Calculated properties

HISS gives In3Al3NP5 (P3m1, #156) (P = 4.5 GPa) a calculated band gap of 0.72 eV. PBEsol+DMFT gives Ti2PtS2Se4 (P3m1, #156) a calculated band gap of 0.00 eV. WC gives IrPt2Al3 (Cmmm, #65) a calculated band gap of 0.00 eV. GW (G₀W₀@r²SCAN) predicts that GaPbIO6 (P312, #149) has a calculated band gap of 4.07 eV. DFT-PBEsol predicts that CaNi2Si (R-3m, #166) has a calculated band gap of 0.00 eV. B1WC gives Cd2Zn2Se3Te (Pm, #6) a calculated band gap of 1.62 eV. HISS predicts that Ca2RhCuGa (Imm2, #44) (P = 2 GPa) has a calculated band gap of 0.00 eV. WC gives Ga2C (P-3m1, #164) (lattice parameters set to Al2C values) a calculated band gap of 0.00 eV. DFT-PBEsol predicts that CdHg2ZnS4 (Cm, #8) (-0.5% strain applied along the [100] axis) has a calculated band gap of 0.31 eV. DFT-HSE06 predicts that ScPdIn5 (P4/mmm, #123) has a calculated band gap of 0.00 eV. DD-PBE0 gives NaLiTa2S4 (P-3m1, #164) (biaxially strained by -1.5% in the (0001) plane) a calculated band gap of 1.05 eV. DFT-HSE06 predicts that Rb3K3TeS2Se3 (R3, #146) has a calculated band gap of 1.80 eV. DFT-HSE06 predicts that Ga3Al2N5 (Imm2, #44) has a calculated band gap of 3.90 eV. Measurements on Al0.4Ga0.6N (alloy, wurtzite, P63mc) find a band gap of 4.22 eV (film, 295 K, optical transmission). DFT-PBEsol gives Cs2Mg2Au2SeS3 (Cm) a calculated band gap of 2.00 eV. DFT (LDA) gives KCu4P3 (R-3m, #166) a calculated band gap of 0.00 eV. vdW-DF3-opt1 predicts that CH2As4 (Pm, #6) has a calculated band gap of 0.00 eV.